First-principles data

ordered ZrSe0.5Te1.5 (P3m1)
functional: PET-MAD-S 1.6 (machine-learned potential)
remark: doubtful: it includes the strain energy of another functional's geometry
E_f: -1.1 eV/atom

gamma-TiCu (P4/nmm), under uniaxial strain of +1.6% in the [100] direction
functional: DFT-PBE
mean atomic volume: 15 A^3/atom
measured: unstrained TiCu (P4/nmm): volume = 14.22 Å³/atom (diffraction)

C1 O8 Si3 (P3m1)
functional: DFT (LDA)
remark: doubtful
harmonic mean of the directional hole effective masses: 1.358 m0

ordered W0.75Mo0.25O3 (Amm2)
functional: DFT-PBE
remark: doubtful
harmonic mean of the directional hole effective masses: 1.657 m0

S1 Se1 Sn1 Zn1, sheet, at the lattice parameters of SnCdSSe
functional: DFT-HSE06
remark: doubtful
electron affinity χ: 4.1 eV

ordered Ga0.5Al0.5As0.5Sb0.5 (I212121)
functional: PET-OMAD-S (machine-learned potential)
shear modulus (VRH average): 33.01 GPa
E_VRH: 82.84 GPa
ν_VRH: 0.255
estimated Vickers hardness (empirical correlation): 4.984 GPa
aggregate compressional wave velocity VP: 4.597 km/s
transverse elastic wave velocity in the polycrystal: 2.636 km/s

Ba2 O6 Pb1 Ti1 (Amm2)
functional: DFT-PBE
mean atomic volume: 15 A^3/atom

O1 Rb1 Te1 Y1 (Pmm2), -0.75% (001) biaxial strain
functional: DFT-PBEsol
lowest zone-center optical phonon frequency (negative if imaginary): 46.56 cm^-1

S3 Se1 Sn1 V1 (P21/m), under uniaxial strain of -0.75% in the [001] direction
functional: PBE+D3(BJ)
net spin moment: 0.1 μ_B/atom

cubic palladium diselenide
functional: r2SCAN+rVV10
compression modulus: 98 GPa

O2 Sn1 Zn1 (P4mm)
functional: PBE+D3(BJ)
remark: doubtful: the cell is unstable against strain in DFT
elastic modulus C11: 90.44 GPa
elastic modulus C12: 83.82 GPa
elastic modulus C13: 9.58 GPa
elastic modulus C33: 20.36 GPa
elastic modulus C44: -5.14 GPa

ordered InP0.5As0.5 (P-4m2), under uniaxial strain of +4.5% in the [001] direction
functional: PET-OMAD-S (machine-learned potential)
elastic strain energy: 8.502 meV atom⁻¹
uniaxial stress (+ tensile, − compressive): 2.357 GPa

Cu1 Ir3 Ta1 W1 (R3m)
functional: MACE-MPA-0 (machine-learned potential)
lowest zone-center optical phonon frequency (negative if imaginary): -80.02 cm^-1

lithium tantalate (LiTaO3) (Amm2)
functional: DFT-HSE06
calculated VBM–CBM gap: 4.2 eV
measured: LiTaO3 (R3c): band gap = 4.8 eV (powder, UV-vis diffuse reflectance)

trichromium silicide (Cr3Si) (Fm-3m)
functional: vdW-DF2
remark: doubtful
net spin moment: 0.4 μ_B/atom

CrSBr (Pmmn), at 6 GPa
functional: rev-vdW-DF2
longest Cr–X distance (X = first-shell neighbor): 2.457 Å
volumetric strain: -13.37 %

InMnO3 (Pnma)
functional: DFT-PBE
net spin moment: 0.8 μ_B/atom

cadmium metasilicate (CdSiO3) (R-3c)
functional: DFT-PBE
ρ_calc: 6.567 g/cm3
mean nearest-neighbour distance: 1.921 Å
cell length a: 5.124 Å
cell parameter along the c axis: 12.58 Å
mean distance between the cadmium site and the 6 closest atoms: 2.411 Å
measured: CdSiO3 (P21/c): density = 5100 kg/m³

Ba2ZrTiO6 (P4/mmm), +0.75% biaxial strain in the (001) plane
functional: rigid-ion Morse (force field)
elastic strain energy: 1.579 meV atom⁻¹
avg. in-plane stress (+ = tension): 2.412 GPa

Co3InPbS2 (R-3m)
functional: PET-OMat-S (machine-learned potential)
mean atomic volume: 16 A^3/atom

V1 W1 Zr1 (Imma), -1% (001) biaxial strain
functional: DFT-PBEsol
mean atomic volume: 17 A^3/atom

In8N5As3 (Pm)
functional: DFT-HSE06
remark: doubtful: the step to a band edge, which was taken from another method's bands, may not hold here
calculated VBM–CBM gap: 0.0 eV

rutile titania, +1.5% (001) biaxial strain
functional: GFN1-xTB (tight binding)
me*: 1.18 m0
measured: unstrained TiO2 (anatase, I41/amd): electron mass = 1 m_e (single crystal)

B2 nickel monoaluminide
functional: DFT-PBE
elastic modulus C44: 117.8 GPa
measured: C44 = 112 GPa (B2, single crystal, 298 K)